Simulation summary

Ag₅AsBr₂ (R3̄m), under 1.5 GPa; DFT-PBEsol; mean atomic volume 21.6 Å³ per atom
BaSrHfTiO6 (Pmmm); DFT-PBE; reciprocal of the direction-averaged inverse hole effective mass 1.269 m0
HfTiMoN3 (P3m1); DFT-PBEsol; DOS within ~0.2 eV of EF 0.479 states/eV per atom
LaBiAl₂O₆ (R32); MACE-MPA-0 (machine-learned potential); mean atomic volume 11.2 Å³ per atom
In7GaAsSb7 (Cm); DFT-r2SCAN; ΔEf -0.25 eV per atom
CoNiCu (P3m1), uniaxial [11̄00] strain of -1%; DFT-PBE; mean atomic volume 11.2 Å³ per atom
LiGaS₂ (P3̄m1), (0001) biaxial strain, ε = +3%; DFT-HSE06; calculated Eg 2.45 eV; vs observed: unstrained LiGaS2 (orthorhombic Pna21): band gap = 4.15 eV (single crystal, optical absorption)
CSi5N8 (I-4), -1% uniaxial strain along [001]; GFN1-xTB (tight binding); mean atomic volume 9.4 Å³ per atom